Simulation summary

| crystal | space group | system | experiment | functional | remark | result |
|---|---|---|---|---|---|---|
| HfTiO4 | P2_1, #4 | +1.6% (001) biaxial strain | - | PBEsol | - | maximum distance from Hf to its first-shell neighbors 2.214 Å; strain perpendicular to the (001) plane -1.226 % |
| MgSnO2 | P4mm, #99 | - | - | rev-vdW-DF2 | - | conduction-band effective mass 0.61 m_0 |
| RbNaHI | P4mm, #99 | - | - | PBE | - | conduction-band effective mass 0.43 m_0 |
| ZrC | P6_3/mmc, #194 | - | ZrC (Fm-3m): shear modulus = 172 GPa (single crystal, 298 K), Young's modulus = 400 GPa (298 K) | PET-MAD-S 1.6 (machine-learned potential) | - | isotropic shear modulus μ (Hill approximation) 107.2 GPa; Young's modulus (Voigt–Reuss–Hill average) 271.8 GPa; ΔE relative to the B1 phase 201.6 meV per atom |
| Ba2ZrTiO6 | Pmm2, #25 | under 6 GPa pressure | - | PBEsol | doubtful | direction-averaged hole mass mh (harmonic mean) 1.186 m_0 |
| Zn5S3Te2 | I-4m2, #119 | - | - | PBEsol+D3(BJ) | - | elastic stiffness constant C33 81.24 GPa; elastic stiffness constant C44 28.55 GPa; Poisson's ratio (Voigt–Reuss–Hill average) 0.335; longitudinal sound velocity vl (polycrystalline) 4.447 km/s; shear sound speed (polycrystalline) 2.213 km/s; Debye temperature ΘD from the average sound velocity 262.2 K |
| InGa5Al2As8 | Cm, #8 | - | - | PET-OMat-S+D3(BJ) (machine-learned potential) | - | ΔHf -0.3 eV/atom |
| TiSi2 | Fm-3m | - | TiSi2 (Fddd): volume = 14.14 Å³/atom (diffraction) | r2SCAN | - | average volume per atom 17 Å3/atom |